DFT results

PET-MAD-S 1.6 (machine-learned potential) gives CN2NbV2 (Immm) a modulus of rigidity (Hill average) of 133.6 GPa and a Young's modulus (Voigt–Reuss–Hill average) of 344.1 GPa.
PET-OMAD-S (machine-learned potential) predicts that CdPbSSe (R3m) has a modulus of rigidity (Hill average) of 24.87 GPa, a Young's modulus (Voigt–Reuss–Hill average) of 65.88 GPa, an elastic tensor component C11 of 93.29 GPa, an elastic tensor component C12 of 48.00 GPa, an elastic tensor component C13 of 47.30 GPa and an elastic tensor component C33 of 91.79 GPa.
PET-MAD-S 1.6 (machine-learned potential) predicts that cubic perovskite CaSnO3 (Pm-3m) has a modulus of rigidity (Hill average) of 95.80 GPa, a Young's modulus (Voigt–Reuss–Hill average) of 240.9 GPa, an elastic tensor component C11 of 338.4 GPa, an elastic tensor component C12 of 78.66 GPa and an elastic tensor component C44 of 78.02 GPa. When CaSnO3 (Pnma) is measured, the shear modulus is 89.3 GPa (powder, ultrasonic interferometry).
PBEsol gives GaGeHSr (P3m1) a modulus of rigidity (Hill average) of 41.51 GPa, a Young's modulus (Voigt–Reuss–Hill average) of 98.33 GPa, an elastic tensor component C11 of 141.2 GPa, an elastic tensor component C12 of 35.11 GPa and an elastic tensor component C13 of 22.62 GPa.